Calculated properties

DFT (r2SCAN) gives Zr₃₆Pb₁₂SiO₁₁ (space group P2/m) (spin-restricted) a cell volume per atom of 19.0 A^3/atom.
DFT (r2SCAN) predicts that Ba₄Cu₂Si₂₁ (space group Ama2) (face: (1 0 0)) has a (100) surface energy (lowest-energy termination) of 0.63 J/m2.
DFT (r2SCAN) predicts that the (130) surface of Zr3AsO (space group Cmcm) has a γ_surf of 1.19 J/m2.
DFT (r2SCAN) predicts that NbBe4 (space group I4/mmm) has a G-modulus of 130 GPa and a Young's modulus E of 304 GPa.
DFT (r2SCAN) predicts that TiTa₂₄W₇ (space group Fmmm) (remark: the magnetic order is undecided) has a net magnetic moment μ of 0.00 μ_B/atom.
DFT (r2SCAN) predicts that the hydrogen interstitial (Hᵢ) in MnPd₇P₂ (space group I4/mmm) has a binding energy E_b of one inserted H atom of -0.19 eV, a volume change on inserting one H atom of 2.6 Å^3 and a M_tot(host cell + one H atom) − M_tot(host cell) of 0.10 μ_B.
Measurements on Nd2Zn15Ge2 (R-3m) find a volume of 16.53 Å³/atom (diffraction). DFT (r2SCAN) gives Nd2Zn15Ge2 (space group R-3m) a cell volume per atom of 16.3 A^3/atom.
DFT (r2SCAN) predicts that Ti4N5 (space group I4/m) has a G-modulus of 169 GPa and a Young's modulus E of 409 GPa.